Calculated properties

Compound & Symmetry & lab value & Functional & Volume [A^3/atom] \\
\hline
Sr6ScGa(BO3)6 & R-3, rhombohedral & - & HSE06 & 11.9 \\
AgIn3As2Te2 & P-4m2 & - & r²SCAN+rVV10 & 30.7 \\
Ta4Fe3 & P6/mmm, hexagonal & - & r²SCAN+rVV10 & 14.8 \\
CeBi3S6 & P21/m, monoclinic & - & r²SCAN+rVV10 & 25.7 \\
CuCrP2S6 & C2 & CuCrP2S6 (Pc): volume 19.53 Å³/atom (diffraction) & r²SCAN+rVV10 & 19.1 \\
BaFe2O(PO4)2 & Pnma, orthorhombic & - & r²SCAN+U & 13.5 \\
Lu2Fe2P2N & C2/m & - & r2SCAN & 15.0 \\
Bi5CuS8 & C2, monoclinic & - & r²SCAN+rVV10 & 24.2 \\